Simulation summary

SrAg<sub>2</sub>PbCl<sub>6</sub> in R-3, +1.5% strain applied along the [1-100] axis | DFT (LDA) | volume 25.7 Å³ per atom
TiCrRu4Ir2 in Cmmm | rMS-RPBEl | volume 13.6 Å³ per atom
Cd<sub>3</sub>ZnSe<sub>3</sub>Te in Cm, +0.75% strain applied along the [100] axis | DFT-PBEsol | volume 28.1 Å³ per atom
fluorite-type AuIn<sub>2</sub>, +1.6% strain applied along the [111] axis | hybrid DFT (HSE06) | volume 23.9 Å³ per atom; vs measured: unstrained AuIn2 (Fm-3m): volume = 22.91 Å³/atom (diffraction)
Hg4S3Te in P3m1 | DFT (r2SCAN) | volume 28.3 Å³ per atom
macedonite (PbTiO<sub>3</sub>), -0.75% strain applied along the [110] axis | SevenNet-l3i5+D3(BJ) (machine-learned potential) | volume 13.0 Å³ per atom; vs measured: unstrained PbTiO3 (P4mm): volume = 12.66 Å³/atom (90 K, diffraction)
Cr<sub>2</sub>GaC in R3m | MACE-MPA-0 (machine-learned potential) | volume 11.2 Å³ per atom
BeCdO<sub>2</sub> in I-42d, pressurized to 12 GPa | r2SCAN+rVV10 | volume 9.5 Å³ per atom
CdHg<sub>2</sub>S<sub>3</sub> in Cmc2<sub>1</sub> | DFT-PBEsol | volume 25.1 Å³ per atom
RbZnAs in P6<sub>3</sub>/mmc | DFT (r2SCAN) | volume 28.3 Å³ per atom
V<sub>4</sub>NiPd in Cmmm, (001)-plane biaxial strain: -1.5% | DFT-PBEsol | volume 12.6 Å³ per atom
AuSbS<sub>2</sub> in Pnma | HSE06+D3(BJ) | volume 22.0 Å³ per atom